HSEsol gives cubic TiPbO₃ a theoretical Eg (direct) of 2.719 eV.
GFN1-xTB (tight binding) predicts that SiGe [Cm] (uniaxial strain ε = -0.8% along [010]) (remark: doubtful: the gap is so narrow that the bands may be inverted) has a me* of 0.33 m_0.
revPBE gives NiRu [P4/mmm] (on the lattice of NiCu) (remark: without LO-TO splitting) a highest-frequency Γ mode without LO–TO splitting of 275 1/cm.
PBE+rVV10L gives Ga₂PSb [P4̄m2] (remark: doubtful: it includes the strain energy of another functional's geometry) an E_form of -0.18 eV per atom.
DFT-PBE predicts that KLaRu2S6 [P4/mmm] (remark: doubtful) has a spin polarisation near the Fermi level of -1.62 % and a maximum local spin moment of 0.939 Bohr magnetons.
DFT-PBE predicts that the strontium calcium silicide SrCaSi [Pnma] has a theoretical Eg (direct) of 0.441 eV.
MACE-MPA-0 (machine-learned potential) predicts that the tantalum silicide Ta₂Si [I4/mcm] (+2% biaxial strain parallel to (100), zero out-of-plane strain) (remark: without LO-TO splitting) has a highest-frequency Γ mode without LO–TO splitting of 335 1/cm.
B3LYP gives Sc2GaAlN4 [P3m1] a theoretical energy band gap of 4.46 eV.
In experiments on SiC (phase not stated), the bulk modulus is 214 GPa (ceramic, armour-grade tile, density 3.152 g/cm3, ultrasonic). PET-OMat-S (machine-learned potential) predicts that SiC [R3̄m] has a B0 of 173 GPa.
PBE+D3(BJ) gives MoWS₂Se₂ [P6̄m2] (uniaxial strain ε = +1% along [11̄00]) (remark: without LO-TO splitting) a highest-frequency Γ mode without LO–TO splitting of 422 1/cm.
DFT-PBEsol predicts that GeCO₄ [P2₁] has a me* of 0.60 m_0.
Experimentally, Ru (P63/mmc) at ambient pressure has a volume of 13.55 Å³/atom (diffraction). DFT-PBE gives Ru (at 2.5 GPa) a volume of 13.6 Å3/atom.
DFT (LDA) gives CrMoN2 [P-3m1] (-1.2% biaxial strain in the (0001) plane) (remark: doubtful) a volume of 8.6 Å3/atom.
DFT (LDA) predicts that a sheet of Sb₂SeTe₂ (ε_biax = +2.25% in plane) (remark: doubtful) has an ionization potential (IP) of 5.71 eV.
DFT (LDA) predicts that Li2AuAgSn2 [P-6m2] has a volume of 18.4 Å3/atom.
PBE+D3(BJ) gives the tungsten molybdenum sulfide WMoS₄ [P3̄m1] (+1% biaxial strain parallel to (0001), zero out-of-plane strain) a lowest q = 0 optical phonon frequency ν_opt (minus sign if imaginary) of 21.02 1/cm, an average electronic part of the relative permittivity of 12.26 and a long-wavelength index of refraction (isotropic average) of 3.501.
DFT (LDA) gives Sn2Ge4Se3Te3 [Cm] (remark: doubtful: it includes the strain energy of another functional's geometry) an E_form of -0.20 eV per atom.
vdW-DF-cx gives Pd₄HfTe₅Se₅ [P3m1] a density of states within about 0.4 eV of the Fermi energy of 0.443 states/eV per atom.
DFT-PBEsol predicts that the calcium strontium oxide CaSrO₄ [C2/m] has a B0 of 80 GPa.
Experiment gives ZnO (P63mc) a highest zone-centre phonon of 551.7 cm⁻¹ (single crystal, 10 K, inelastic neutron scattering). PET-OMAD-S (machine-learned potential) gives the zinc oxide ZnO [P4₂/mnm] (remark: without LO-TO splitting) a highest-frequency Γ mode without LO–TO splitting of 567 1/cm.
PET-MAD-S 1.6 (machine-learned potential) predicts that RbTe₂Se₆ [R3̄m] (at 1 GPa) has a volume of 33.5 Å3/atom.
DFT-PBEsol predicts that SrZnH2F2 [Cmmm] (remark: doubtful) has a me* of 0.70 m_0.
DFT-PBE predicts that the indium gallium aluminum selenide In₂GaAlSe₆ [R3] (uniaxial strain ε = +3% along [0001]) (remark: doubtful) has a density of states within about 0.2 eV of the Fermi energy of 0.022 states/eV per atom.
DFT-PBE predicts that cubic perovskite SnPbO₃ (remark: doubtful) has an orientationally averaged effective hole mass (harmonic average) of 1.479 m_0.